CrCo₂Zn in Fm3̄m
functional: r²SCAN
N(E) within ~0.2 eV of E_F: 1.104 states/eV per atom
Fermi velocity averaged over the Fermi surface: 1.614 10⁵ m/s
spin polarization around the Fermi energy: 19.47 %
largest local spin magnetic moment μ_spin: 1.034 μB

wolframite-type scandium tantalate
functional: r²SCAN
volume: 12 Å3/atom

La2Co2SnSi in P4mm
functional: N12
volume: 21 Å3/atom

Ca₃Cd₂ in P3̄m1, in the unit cell of Ca₃Ag₂
functional: r²SCAN
ab-plane electron-phonon resistivity at 300 K: 40.61 μΩ-cm
c-axis electron-phonon resistivity at 300 K: 23.34 μΩ-cm
e-ph coupling constant: 0.133
average distance an electron travels between collisions at 300 K: 12.89 nm

RbLi₂VO₄ in I4̄2m
functional: r²SCAN
m_e*: 3.70 m_e

geikielite (magnesium titanate), -2.4% [11̄00] uniaxial strain
functional: AM05
volume: 10 Å3/atom
experiment: unstrained MgTiO3 (R-3): volume 10.25 Å³/atom (diffraction)

Sr₄Rh₄PbSi₃ in I4mm
functional: PET-MAD-S 1.6 (machine-learned potential)
remark: doubtful: it relaxed to a cell whose proportions differ from the given one's by over 8%
volume: 24 Å3/atom

Mg6Si2N in Fm-3m
functional: HSE06
N(E) within ~0.2 eV of E_F: 0.324 states/eV per atom